1. pyrite-type RuS2: PET-OMAD-S (machine-learned potential) polycrystalline longitudinal sound velocity 7.247 km/s, aggregate shear-wave velocity VS 4.349 km/s, Debye temperature ΘD from the average sound velocity 587.9 K
2. C15 LaRh2: PET-MAD-S 1.6 (machine-learned potential) polycrystalline longitudinal sound velocity 4.355 km/s, aggregate shear-wave velocity VS 2.068 km/s, Debye temperature ΘD from the average sound velocity 260.6 K
3. rocksalt PbSe (No. 225): GFN1-xTB (tight binding) polycrystalline longitudinal sound velocity 4.191 km/s, aggregate shear-wave velocity VS 2.279 km/s, Debye temperature ΘD from the average sound velocity 255.4 K; vs experiment: longitudinal speed of sound 3220 m/s, or 3.22 km/s (NaCl type), transverse speed of sound 1750 m/s (300 K, ultrasonic pulse-echo), Debye temperature 138 K (cubic, single crystal)
4. Mg3PbSe4 (No. 221): LDA polycrystalline longitudinal sound velocity 4.534 km/s, aggregate shear-wave velocity VS 2.608 km/s, Debye temperature ΘD from the average sound velocity 307.0 K
5. 3C-SiC (No. 216), +2% uniaxial strain along [001]: PBEsol polycrystalline longitudinal sound velocity 12.01 km/s, aggregate shear-wave velocity VS 7.609 km/s, Debye temperature ΘD from the average sound velocity 1140 K; vs experiment: unstrained SiC (3C, F-43m): Debye temperature 1200 K; unstrained SiC (cubic, F-43m): longitudinal speed of sound 11.2 km/s; unstrained SiC (phase not stated): transverse speed of sound 7.57 km/s (typical polycrystalline ceramic, density 3.16 g/cm3)
6. LiC (No. 71), +0.8% biaxial strain in the (001) plane: PBEsol polycrystalline longitudinal sound velocity 7.701 km/s, aggregate shear-wave velocity VS 4.632 km/s, Debye temperature ΘD from the average sound velocity 675.0 K
7. Ta3Nb (No. 225): PBEsol polycrystalline longitudinal sound velocity 4.380 km/s, aggregate shear-wave velocity VS 2.048 km/s, Debye temperature ΘD from the average sound velocity 263.8 K; vs experiment: Nb0.25Ta0.75 (alloy, Im-3m): Debye temperature 260 K
8. zincblende BP (No. 216), -3% biaxial strain in the (001) plane: PBEsol polycrystalline longitudinal sound velocity 11.70 km/s, aggregate shear-wave velocity VS 7.403 km/s, Debye temperature ΘD from the average sound velocity 1090 K; vs experiment: unstrained BP (F-43m): Debye temperature 985 K
9. double perovskite Cs2NaScF6: PET-OMAD-S (machine-learned potential) polycrystalline longitudinal sound velocity 3.875 km/s, aggregate shear-wave velocity VS 2.167 km/s, Debye temperature ΘD from the average sound velocity 279.3 K
10. zinc-blende ZnSe (F-43m), -2% biaxial strain in the (001) plane: PBEsol polycrystalline longitudinal sound velocity 4.463 km/s, aggregate shear-wave velocity VS 2.281 km/s, Debye temperature ΘD from the average sound velocity 271.8 K; vs experiment: unstrained ZnSe (F-43m): longitudinal speed of sound 4.37 km/s, transverse speed of sound 2.46 km/s, Debye temperature 271.7 K (calorimetric, extrapolated to 0 K)
11. cubic BaF2: LDA polycrystalline longitudinal sound velocity 4.559 km/s, aggregate shear-wave velocity VS 2.283 km/s, Debye temperature ΘD from the average sound velocity 287.4 K; vs experiment: longitudinal speed of sound 4.342 km/s (fluorite, 298 K, Hill average, pulse superposition), transverse speed of sound 2.28 km/s (fluorite, polycrystal), Debye temperature 282 K (from elastic constants, ultrasonic elastic constants at low temperature)
12. ScAlN2 (No. 166), +1.12% shear strain between [0001] and [11-20]: PBEsol polycrystalline longitudinal sound velocity 10.24 km/s, aggregate shear-wave velocity VS 6.137 km/s, Debye temperature ΘD from the average sound velocity 946.5 K
13. rocksalt MgS, at 5 GPa: PET-OMAD-S (machine-learned potential) polycrystalline longitudinal sound velocity 8.271 km/s, aggregate shear-wave velocity VS 4.804 km/s, Debye temperature ΘD from the average sound velocity 624.7 K
14. ScCu2Al (No. 225): PET-OMAD-S (machine-learned potential) polycrystalline longitudinal sound velocity 5.396 km/s, aggregate shear-wave velocity VS 2.803 km/s, Debye temperature ΘD from the average sound velocity 384.1 K
15. CuZnP (No. 216): PET-OMat-S (machine-learned potential) polycrystalline longitudinal sound velocity 5.029 km/s, aggregate shear-wave velocity VS 2.737 km/s, Debye temperature ΘD from the average sound velocity 366.8 K
16. Cu3Au-type Pd3Sn: PET-OMAD-S (machine-learned potential) polycrystalline longitudinal sound velocity 4.678 km/s, aggregate shear-wave velocity VS 2.340 km/s, Debye temperature ΘD from the average sound velocity 312.3 K